DFT results

Task: estimate the SevenNet-l3i5 (machine-learned potential) result for BiLaK2S4 (space group P2/m, #10).
Answer: cell volume per atom 28.7 Å^3/atom

Q: What does r2SCAN+SOC give for BiInO2 (space group P6_3/mmc, #194) (-1.2% biaxial strain in the (11-20) plane)?
A: The calculated energy gap is 0.00 eV.

Q: What does AM05 give for cubic tantalum monocarbide (-1.5% biaxial strain in the (110) plane)?
A: The D(E) averaged from about 0.2 eV below to about 0.2 eV above E_F is 0.298 states/eV per atom, the Fermi-surface average of v_F is 9.781 10⁵ m/s, the energy difference ΔE with respect to the unstrained lattice is 10.67 meV/atom and the average in-plane stress (σ_xx + σ_yy)/2 (tensile > 0) is -11.09 GPa.

Task: estimate the DFT-r2SCAN result for GaB2P2Sb (space group P3m1, #156).
Answer: lowest optical-branch frequency at the BZ center (negative for an imaginary mode) 90.83 cm^-1, κ_l,avg (300 K) 59.91 W/(m·K), lattice thermal conductivity κ_⊥ (normal to c) at room temperature 64.66 W/(m·K), lattice contribution to the c-axis thermal conductivity at room temperature 50.41 W/(m·K) and mean κ_lat of the monoisotopic crystal at room temperature 66.16 W/(m·K)

Task: estimate the MACE-MPA-0 (machine-learned potential) result for InSc3O (space group Pmmm, #47).
Answer: cell volume per atom 18.3 Å^3/atom

Q: What does PET-OMAD-S (machine-learned potential) give for Hg6S5Se (space group R3m, #160)?
A: The lowest optical-branch frequency at the BZ center (negative for an imaginary mode) is 14.54 cm^-1.

Task: estimate the DFT (LDA) result for Al3NPAs (space group Imm2, #44).
Answer: CBM effective mass 0.17 m₀

Q: What does DFT-r2SCAN give for VAg3S2Se2 (space group Cmm2, #35)?
A: The cell volume per atom is 27.9 Å^3/atom.

Q: What does HSE06+D3 give for bromine (space group R-3m, #166) (remark: doubtful: two programs disagree under rVV10)?
A: The calculated energy gap is 2.17 eV.

Q: What does MS-B86bl give for LiNaSeO4 (space group I-4, #82)?
A: The cell volume per atom is 15.9 Å^3/atom.

Task: estimate the DFT-PBEsol result for NiNbTa2 (space group P4/mmm, #123).
Answer: cell volume per atom 15.8 Å^3/atom

Task: estimate the DFT-r2SCAN result for Nb3CoIr2Al6 (space group Cmmm).
Answer: calculated energy gap 0.00 eV

Q: What does r2SCAN50 give for chalcopyrite beryllium silicon nitride (space group I-42d, #122)?
A: The calculated E_g^dir is 7.879 eV.

In experiments on unstrained HgS (P3221), the volume is 23.55 Å³/atom (diffraction).
Q: What does PET-MAD-S 1.6+D3(BJ) (machine-learned potential) give for cinnabar (HgS) (space group P3221) (+0.8% biaxial strain in the (11-20) plane)?
A: The cell volume per atom is 24.2 Å^3/atom.

Task: estimate the DFT-PBEsol result for NiRuZrSi2 (space group I-4m2, #119).
Answer: ρλ perpendicular to the c-axis 15.42 10⁻¹⁶ Ω m², c-axis resistivity–mean free path product 8.748 10⁻¹⁶ Ω m², ν_H 0.284, aggregate compressional wave velocity V_P 6.798 km s⁻¹, transverse sound velocity v_t of the polycrystalline aggregate 3.732 km s⁻¹ and Θ_D (elastic) 510.6 K

Q: What does HSE03 give for Gd2B (space group R-3m, #166)?
A: The magnetization M is 5.38 μB per atom.

Q: What does DFT-r2SCAN give for GaInB2P3Sb (space group Cm, #8)?
A: The cell volume per atom is 18.3 Å^3/atom.

Q: What does r2SCAN+D3(BJ) give for BiMgBaF (space group P4/nmm, #129) (-2% biaxial strain in the (001) plane)?
A: The lowest optical-branch frequency at the BZ center (negative for an imaginary mode) is 64.12 cm^-1, the average ε_∞ is 7.065 and the direction-averaged n(0) is 2.658.

Task: estimate the DFT-r2SCAN result for Co6Ti4ScLu (space group I4/mmm, #139) (at 2.5 GPa).
Answer: magnetization M 0.35 μB per atom

Q: What does MACE-MPA-0 (machine-learned potential) give for Ta2Nb2GeSi (space group P4mm, #99)?
A: The lowest optical-branch frequency at the BZ center (negative for an imaginary mode) is 87.40 cm^-1.

Task: estimate the DFT-PBEsol result for AlAu2NaF6 (space group R-3, #148) (remark: doubtful).
Answer: ε_s 11.2

Q: What does DFT-HSE06 give for MgCd4Te5 (space group I-4m2)?
A: The cell parameter a is 4.630 Å, the c-axis length is 32.67 Å, the crystal density is 5.273 g cm⁻³, the average nearest-neighbor distance is 2.829 Å, the distance from tellurium to the closest atom in its first coordination shell is 2.802 Å and the longest Te–neighbour distance in the first coordination sphere is 2.844 Å.

Q: What does DFT-r2SCAN give for Al4TiIr2 (space group R-3m, #166) (on the lattice of Ir2CuAl4)?
A: The lowest optical-branch frequency at the BZ center (negative for an imaginary mode) is 93.01 cm^-1.

Task: estimate the MS0 result for PbSrSSe (space group P4/mmm, #123).
Answer: formation enthalpy -1.39 eV per atom

Q: What does DFT-PBEsol give for FeSc5Se6 (space group P-31m, #162) (remark: not the ground state; without LO-TO splitting)?
A: The highest phonon wavenumber at q = 0 (without LO–TO splitting) is 289 cm^-1.

Q: What does DFT-PBEsol give for SrRuP (space group P4/nmm) (-2.4% biaxial strain in the (001) plane)?
A: The lowest optical-branch frequency at the BZ center (negative for an imaginary mode) is 86.01 cm^-1.

Task: estimate the PET-OMAD-S (machine-learned potential) result for GaInCu2Ti2 (space group P-6m2, #187).
Answer: cell volume per atom 15.1 Å^3/atom

Q: What does r2SCANh give for BiAlCa2O6 (space group I4/m, #87)?
A: The calculated E_g^dir is 2.878 eV.

Task: estimate the DFT (LDA) result for Zr2CO (space group P4/mmm).
Answer: D(E) averaged from about 0.4 eV below to about 0.4 eV above E_F 0.361 states/eV per atom and highest zone-center phonon frequency of the computed cell 566.8 cm^-1

Q: What does PBEsol+D3(BJ) give for HgZn2AsI3 (space group Pm, #6)?
A: The reciprocal of the direction-averaged inverse hole effective mass is 0.324 m₀.

As measured, Ga0.8Al0.2N (alloy, wurtzite, P63mc) has a band gap of 3.88 eV (film, 295 K, optical transmission).
Task: estimate the DFT-HSE06 result for ordered Ga0.8Al0.2N (space group R3m, #160).
Answer: calculated E_g^dir 3.332 eV and reciprocal of the direction-averaged inverse hole effective mass 0.506 m₀

Q: What does PET-OMat-S (machine-learned potential) give for InFeLa3 (space group P4mm, #99)?
A: The lowest optical-branch frequency at the BZ center (negative for an imaginary mode) is -25.92 cm^-1.